First-principles data

We ran HSE12s on hcp Ag (space group P63/mmc) (+2.25% shear strain between [0001] and [11-20]) (remark: without LO-TO splitting) and found that its top optical phonon is 158 cm-1.
We ran GGA-PBEsol on Pb3SnSSe3 (space group #8) (remark: without LO-TO splitting) and found that its top optical phonon is 183 cm-1.
When RbMgInBr6 (space group P312) is calculated with r2SCAN+D3(BJ)-ATM (remark: without LO-TO splitting), the top optical phonon is 254 cm-1.
When CsRbCa2As2 (space group #99) is calculated with r²SCAN (remark: without LO-TO splitting), the top optical phonon is 221 cm-1.
We ran GGA-PBEsol on WO3 (space group Pbcm) (+1.5% uniaxial strain along [100]) (remark: without LO-TO splitting) and found that its top optical phonon is 1039 cm-1.
We ran vdW-DF2 on Ca2PbI6 (space group C2/m) (remark: without LO-TO splitting) and found that its top optical phonon is 188 cm-1.
We ran r²SCAN on Mg3HgTe4 (space group #215) (under uniaxial strain of -1.5% in the [001] direction) (remark: without LO-TO splitting) and found that its top optical phonon is 268 cm-1.
When Ta3PtN (space group #221) is calculated with GGA-PBEsol (remark: without LO-TO splitting), the top optical phonon is 675 cm-1.
When TaNb3V4Al4 (space group #25) (biaxially strained by +1% in the (001) plane) is calculated with PET-MAD-S 1.6 (machine-learned potential) (remark: without LO-TO splitting), the top optical phonon is 510 cm-1.
We ran GGA-PBEsol on Ag2CdSnSTe3 (space group #8) (under uniaxial strain of -1% in the [010] direction) (remark: without LO-TO splitting) and found that its top optical phonon is 288 cm-1.
We ran GGA-PBEsol on Mg6CdZnS8 (space group #123) (remark: without LO-TO splitting) and found that its top optical phonon is 311 cm-1.
When BaIrGe (space group #129) (+3% biaxial (001) strain at constant perpendicular cell length) is calculated with HSE06 (remark: without LO-TO splitting), the top optical phonon is 226 cm-1.
When SeO2 (space group P42/mbc) (-3% biaxial strain in the (001) plane, other dimensions held) is calculated with HSE06+D3(BJ) (remark: without LO-TO splitting), the top optical phonon is 974 cm-1.
We ran GGA-PBEsol on AcSCl (space group #216) (remark: without LO-TO splitting) and found that its top optical phonon is 223 cm-1.
We ran r²SCAN on Pd4Au (space group #71) (remark: without LO-TO splitting) and found that its top optical phonon is 196 cm-1.
We ran r²SCAN on Pt4Rh6LiAu (space group #139) (remark: without LO-TO splitting) and found that its top optical phonon is 365 cm-1.
As measured, NO2 (Im-3) has a highest zone-centre phonon of 1724 cm⁻¹ (Raman). We ran LDA on cubic NO2 (space group #204) (remark: without LO-TO splitting) and found that its top optical phonon is 1843 cm-1.
When Hf3Zn2In (space group #123) is calculated with MACE-MPA-0 (machine-learned potential) (remark: without LO-TO splitting), the top optical phonon is 178 cm-1.
When Ga2CS (space group #122) is calculated with r²SCAN (remark: without LO-TO splitting), the top optical phonon is 704 cm-1.
We ran HSE06 on C11b Ti2Pd (biaxially strained by -4.5% in the (100) plane) (remark: without LO-TO splitting) and found that its top optical phonon is 343 cm-1.
When SrLaAuSTe2 (space group #63) (biaxially strained by -0.8% in the (001) plane) is calculated with GGA-PBEsol (remark: without LO-TO splitting), the top optical phonon is 235 cm-1.
We ran rVV10 on SnSO (space group #18) (remark: without LO-TO splitting) and found that its top optical phonon is 509 cm-1.
When RbLiMg3O4 (space group #8) is calculated with GGA-PBEsol (remark: without LO-TO splitting), the top optical phonon is 617 cm-1.
We ran r²SCAN on Hf2ZrS6 (space group #8) (under uniaxial strain of +1% in the [100] direction) (remark: without LO-TO splitting) and found that its top optical phonon is 405 cm-1.